Simulation summary

Experiment gives LuAsO4 (I41/amd) a volume of 12.53 Å³/atom (diffraction). DFT-PBEsol gives zircon-type LuAsO$_4$ a volume per atom of 12.4 Å^3/atom.
DFT (LDA) gives Si$_6$C$_5$Ge (P3m1) a volume per atom of 11.5 Å^3/atom.
As measured, unstrained WO3 (P21/c) has a volume of 13.24 Å³/atom (diffraction). MACE-MPA-0 (machine-learned potential) predicts that monoclinic WO$_3$ (P2$_1$/c) (-2.4% biaxial strain in the (100) plane) (remark: doubtful) has a volume per atom of 13.8 Å^3/atom.
DFT-PBEsol gives TiSiC$_2$ (R3m) (+1% biaxial strain in the (0001) plane) a volume per atom of 11.8 Å^3/atom.
rev-vdW-DF2 predicts that CoVTe4 (P-6m2) has a volume per atom of 24.2 Å^3/atom.
rev-vdW-DF2 gives WMo3Se8 (Pmm2) a volume per atom of 20.5 Å^3/atom.
DFT-PBEsol gives VGe$_3$ (Pm-3n) (+1.5% uniaxial strain along [111]) a volume per atom of 15.8 Å^3/atom.
In the lab, Sb (Pm-3m) shows a volume of 31.55 Å³/atom (diffraction). DFT (r2SCAN) gives Sb (Pm-3m) a volume per atom of 29.6 Å^3/atom.
GFN1-xTB (tight binding) gives Ti$_3$SeS$_2$ (P-6m2) (-0.5% uniaxial strain along [0001]) a volume per atom of 16.5 Å^3/atom.
PBE+U predicts that Pb$_2$HfTiO$_6$ (P4mm) has a volume per atom of 13.9 Å^3/atom.
DFT (LDA) predicts that ZrSSe (P3m1) has a volume per atom of 22.4 Å^3/atom.
MACE-MPA-0 (machine-learned potential) predicts that HfZrO$_4$ (Pmmn) has a volume per atom of 11.5 Å^3/atom.